Computed values

crystal; symmetry; system; theory; remark; result; lab value
orthorhombic ScCoPtAg; Pmmm; -; r2SCAN+rVV10; -; magnetic moment 0.3 μB per atom; -
trigonal Sc2GeSb2Te7; P-3m1; under biaxial strain of +2% in the (0001) plane, other dimensions fixed; HSE06; -; theoretical smallest direct gap 0.910 eV; -
orthorhombic Ga3BP3Sb; Amm2; at the lattice parameters of Al3BP3Sb; PET-OMat-S (machine-learned potential); without LO-TO splitting; highest zone-center phonon 593 cm⁻¹; -
monoclinic Ta3TiCN3; Pm; -; PBEsol; without LO-TO splitting; highest zone-center phonon 698 cm⁻¹; -
triclinic CaMg3P2N6; P1; -; PBEsol; -; theoretical smallest direct gap 3.881 eV; -
AsS2; C2/m; -; HSE06+D3(BJ); -; theoretical smallest direct gap 1.697 eV; -
orthorhombic BaCaPt2O6; Amm2; -; HSE06; -; mean distance from Ba to its 8 nearest neighbours 2.646 Å; -
hexagonal LiBaAs; P63/mmc; -; QSGW; -; theoretical smallest direct gap 1.943 eV; -
rhombohedral arsenic trioxide; R3m; -; HSE06+D3; -; volume 18 Å³ per atom; As2O3 (P21/c): volume 15.30 Å³/atom (diffraction)
Ti2Nb2N3; C2/m; -; r2SCAN; -; mean distance from the Nb site to its 4 nearest neighbours 2.183 Å; -
trigonal CsKNa2Te2; P-3m1; -; PET-OMAD-S (machine-learned potential); -; volume 36 Å³ per atom; -
rhombohedral AuIrS2; R-3m; -; r2SCAN; -; electron effective mass 0.38 electron masses; -
rhombohedral Sn3PO4F3; R3; -; SevenNet-l3i5 (machine-learned potential); -; formation energy -2.1 eV per atom; -
cubic CrMn2Ni; Fm-3m; under biaxial strain of +3.6% in the (001) plane, other dimensions fixed; PBEsol+DMFT; -; theoretical band gap 0.0 eV; -
monoclinic SnPbGe3Si3; Pm; +0.8% (001) biaxial strain; PBEsol; -; "lattice constant a 7.226 Å; lattice constant b 4.168 Å; lattice constant c 7.148 Å; density 5.168 g/cm³; mean distance to the nearest neighbour 2.492 Å; shortest distance from Ge to its first shell of neighbours 2.433 Å"; -
cubic HfTa3C4; Pm-3m; -; PET-OMat-S (machine-learned potential); -; "shear modulus (Hill average) 184.9 GPa; Young's modulus (Hill average) 457.4 GPa; elastic constant C11 623.3 GPa; elastic constant C12 123.4 GPa; elastic constant C44 150.8 GPa; Poisson's ratio (Hill average) 0.237"; -